Simulation summary

Calculations on tetragonal TaCuAg2Te4 (space group No. 111) with r2SCAN+D3(BJ)-ATM yield a static dielectric constant of 8. Calculations on tetragonal GaIn4P4As (space group No. 119) with r2SCAN yield a mean electron effective mass of 0.07 electron masses. Calculations on SrCa2Al (space group P4/mmm) with HSE06 yield a volume of 37 Å³ per atom. Calculations on tetragonal BiVNb2 (space group No. 123) with PBEsol+DMFT yield a largest lasting moment of a d shell in the paramagnet of 0.135 μB, a largest instantaneous moment of a d shell of 1.770 μB and a mass enhancement of the quasiparticles of 1.172. Calculations on orthorhombic CoMo2B2 (space group No. 71) with MACE-MPA-0 (machine-learned potential) yield a formation energy of -0.5 eV per atom. Calculations on orthorhombic ZnBeTe2 (space group No. 31) (-1.2% uniaxial deformation along [001]) with PBEsol yield a lowest optical phonon at the zone centre (negative if imaginary) of 52.12 cm⁻¹, a mean electronic relative permittivity of 8.264 and a long-wavelength refractive index (mean over directions) of 2.875. Calculations on orthorhombic SnPb2S3 (space group No. 71) (+0.5% (010) biaxial strain) with SG4 yield an energy relative to the unstrained cell of 0.573 meV/atom and a mean in-plane stress, positive in tension of 0.798 GPa. With optB88-vdW, we obtain for monoclinic B2BrI5 (space group No. 6) (pressure: 6 GPa) a computed band gap of 1.7 eV. Calculations on VSn2S5Se (space group P3m1) (on the lattice of ZrSn2S5Se) with PBEsol yield a density of states within about 0.2 eV of the Fermi level of 0.424 states/eV per atom, a spin polarisation near the Fermi level of 85.83 % and a largest spin moment on one atom of 1.719 μB. Calculations on ZrSn2Se4Te2 (space group P3m1) (+1.5% biaxial strain in the (0001) plane, other dimensions held) with rVV10 yield a lowest optical phonon at the zone centre (negative if imaginary) of 13.92 cm⁻¹. With PET-OMAD-S (machine-learned potential), we obtain for rhombohedral Ga2InB2As5 (space group No. 160) (remark: without LO-TO splitting) a highest zone-center phonon frequency of 625 cm⁻¹. With r2SCAN+D4, we obtain for delafossite silver aluminum oxide (space group No. 166) a computed band gap of 1.9 eV. As measured, it has an optical gap of 3.6 eV (powder, diffuse reflectance). Calculations on tetragonal GaCd3Sr (space group No. 107) with MACE-MPA-0 (machine-learned potential) yield an elastic constant C44 of 21.36 GPa, a Poisson's ratio (Hill average) of 0.303, a longitudinal speed of sound in a polycrystal of 3.073 km/s, a transverse speed of sound in a polycrystal of 1.633 km/s and an elastic Debye temperature of 183.4 K. With PBEsol+DMFT, we obtain for tetragonal PbTi2O2 (space group No. 139) a largest lasting moment of a d shell in the paramagnet of 0.448 μB, a largest instantaneous moment of a d shell of 1.453 μB and a mass enhancement of the quasiparticles of 1.692. Calculations on tetragonal Al2ZnCuAu2Hf2 (space group No. 115) with r2SCAN yield a density of 11.62 g/cm³, a mean distance to the nearest neighbour of 2.775 Å and a mean distance from the Hf site to its 8 nearest neighbours of 2.788 Å. With r2SCAN, we obtain for trigonal Hg3S2Te (space group No. 156) a lowest optical phonon at the zone centre (negative if imaginary) of 14.33 cm⁻¹.